Calculated properties

At the GGA-PBEsol level, Cd3HgSSe3 (Pm) shows a theoretical band gap of 0.2 eV.
At the HSE level, RhPd (I41/amd) shows a theoretical band gap of 0.0 eV.
According to PBEsol+D3(BJ), Ga2AlP3 (P3m1) (biaxially strained by +2% in the (0001) plane) has a theoretical band gap of 1.3 eV.
According to HSE, AgAuAl2O4 (P-6m2) (superlattice, 1/1 stacking) has a theoretical band gap of 1.5 eV.
According to HSE06+D3(BJ), Au3PO4 (P-3m1) has a theoretical band gap of 0.0 eV.
According to HSE06+D3(BJ), vanadium diselenide (R-3m) (at the lattice parameters of TaSe2) has a theoretical band gap of 0.0 eV.
At the HSE level, Al3N2P (P3m1) (shear strain of +4.5% between the [0001] and [11-20] directions) shows a theoretical band gap of 0.0 eV.
According to HSE, ScAuZnIn (F-43m) has a theoretical band gap of 0.0 eV.
According to vdW-DF3-opt1, MgYCuZn (F-43m) (on the lattice of MgScCuZn) has a theoretical band gap of 0.0 eV.
At the HSE level, ScZrRhCu (F-43m) (biaxially strained by +1.5% in the (001) plane) shows a theoretical band gap of 0.0 eV.
According to GGA-PBEsol, PtAg2 (Cmcm) has a theoretical band gap of 0.0 eV.
According to AM05, RbK3N4F2 (Cm) (pressurized to 5 GPa) has a theoretical band gap of 0.0 eV.
According to rSCAN, Mo2Pb3Sb (Fmm2) has a theoretical band gap of 0.0 eV.
At the HSE level, GaIn4N5 (I4/m) shows a theoretical band gap of 1.3 eV. Experiment gives Ga0.2In0.8N (alloy, P63mc) a band gap of 0.98 eV (film, 10 K, photoluminescence).
According to TASK, Ge2SiN4 (Fd-3m) has a theoretical band gap of 2.9 eV.
At the HSE level, SiGe3 (R3m) shows a theoretical band gap of 1.1 eV.